SnSSe [C2/c], sheet, 1 layer; HISS; computed band-gap energy: 2.14 eV; vs experiment: SnSSe (alloy, P-3m1): band gap 1.59 eV (nanostructure, diffuse reflectance)
Al₃Co₂ [No. 139], Co-site Cu, 1 in every 10 substituted; DFT-LDA; N(E) within ~0.4 eV of E_F: 0.496 states/eV per atom; spin polarization near E_F: -5.15 %; total spin magnetic moment of the cell: 3.515 Bohr magnetons; highest spin moment of any atom: 0.565 Bohr magnetons
As₂MgZr₂ [No. 127]; r2SCAN meta-GGA; mean atomic volume: 19.4 Å3/atom
CdMgSe₃TeZn₂ [No. 6]; HSE06 hybrid DFT; E_form: -0.86 eV/atom
BiLi₉Sb₂ [No. 71]; HSE06 hybrid DFT; mean atomic volume: 17.7 Å3/atom
In₅PdZr [No. 123]; HSE12s; N(E) within ~0.4 eV of E_F: 0.395 states/eV per atom
Ag₃NbSe₂Te₂ [No. 35], neutral Ag-on-Nb antisite, calculated in a cell of 32 atoms; DFT (PBEsol) (remark: doubtful: the moment doesn't fit the electron count, so bands are partly filled on this k-mesh); total spin magnetic moment of the cell: 0.668 Bohr magnetons; highest spin moment of any atom: 0.091 Bohr magnetons
WAlO4 [P21/c], (010) surface, 6.8 Å film; HISS; computed band-gap energy: 0.00 eV
BaThSb2 [R-3m], (11-20) surface, 9.2 Å film; HISS; electron affinity (EA): 3.06 eV
Co₆Ni₆Pd₃Pt [No. 42]; DFT (PBEsol); net magnetic moment μ: 1.03 μ_B/atom
Cd₃SeTe₃Zn [No. 6]; DFT (PBEsol); cell length a: 6.276 angstrom; unit-cell parameter b: 4.442 angstrom; lattice parameter c: 8.888 angstrom
MgY2Al [P4/mmm], neutral Y-on-Al antisite, 32-atom cell; r2SCAN meta-GGA; mean outward relaxation of the nearest neighbours around the defect: 0.145 angstrom; largest displacement of a host atom: 0.190 angstrom